## ordered Ba2.5Sr0.5LaIn4 (space group I4/mmm, #139)
HSE06 results
formation enthalpy: -0.49 eV per atom

## Mg2Hg2ZnSe5 (space group I-4m2)
PBEsol results
calculated min. direct gap: 0.405 eV

## PbLiSeF (space group P4/nmm, #129)
HSE06 results
m_e*: 0.31 m_0

## NaSe (space group Cmce)
PBEsol results
average volume per atom: 23.4 Å³ per atom

## Na3TaSeTe3 (space group R3m, #160)
PET-OMat-S (machine-learned potential) results
C44: 4.35 GPa
ν_H: 0.376
longitudinal sound speed in the polycrystalline material: 2.180 km/s
v_t (polycrystal): 0.972 km/s
Debye temperature from elastic wave velocities: 103.2 K

## hexagonal perovskite BaNiO3
WC results
average volume per atom: 13.0 Å³ per atom
expt.: volume 13.20 Å³/atom (diffraction)

## Ni2Co3 (space group I4/mmm, #139), using the Rh2Co3 cell parameters
PBEsol results
mean nearest-neighbour distance: 2.519 angstrom
mean Ni-site bond distance (CN = 12): 2.563 angstrom

## Pb4H6Cl10Si4 (space group P-1, #2), under 1.5 GPa
LDA results
m_e*: 0.76 m_0

## N2O (space group Pnma, #62), under 4 GPa
HSE06+D3 results
longest O bond length in the first coordination shell: 1.185 angstrom
dilatation ΔV/V: -23.12 %

## Ti3S3Se2Te (space group P3m1, #156)
r2SCAN+D3(BJ) results
calculated density: 4.555 g/cm3
mean nearest-neighbour distance: 2.497 angstrom
length of lattice vector a: 3.500 angstrom
c lattice constant: 18.05 angstrom
average first-shell bond length around the Ti site: 2.468 angstrom

## La2TaNbO8 (space group C2), +1.6% biaxial strain in the (100) plane, other dimensions held
PBE0 results
calculated bandgap energy: 6.23 eV

## NaTaO2 (space group P63/mmc)
SevenNet-0+D3(BJ) (machine-learned potential) results
remark: without LO-TO splitting
ω_max(Γ): 647 cm⁻¹